First-principles data

LDA predicts that cubic Fe3Ni (space group Fm-3m, No. 225) (under 12 GPa) has a magnetic moment per atom of 2.03 μB/atom.
SevenNet-0 (machine-learned potential) predicts that rhombohedral SrSc2SnO6 (space group R32, No. 155) (remark: without LO-TO splitting) has a highest phonon wavenumber at q = 0 (without LO–TO splitting) of 689 cm^-1.
PBE+D3(BJ) predicts that Al3Sn (space group I4/mmm) has a wavenumber of the lowest-lying optical phonon at the Brillouin zone centre (negative if imaginary) of 99.93 cm^-1.
r2SCAN predicts that orthorhombic TiMoSi4 (space group Cmme, No. 67) (remark: doubtful) has a density of electronic states g(E) within roughly 0.4 eV on either side of the Fermi level of 0.325 states/eV per atom.
PBE gives cubic BP a V/N of 11.8 Å^3/atom. In the lab, it shows a volume of 11.68 Å³/atom (diffraction).
MACE-MPA-0 (machine-learned potential) predicts that cubic PdIn (space group Pm-3m, No. 221) has a K0 of 105 GPa.
MACE-MPA-0 (machine-learned potential) predicts that Y2InGaO6 (space group P-6m2) (+2% uniaxial strain along [11-20]) has a V/N of 13.8 Å^3/atom.
r2SCAN predicts that orthorhombic HfMo2Si6 (space group C222, No. 21) has an E_f of -0.41 eV per atom.